Computed values

monoclinic Cu2GeS3 (#9) by PBE0 => bandgap calculated with the PBE0 hybrid functional 1.88 eV; vs experiment: band gap = 1.59 eV (exciton photoluminescence)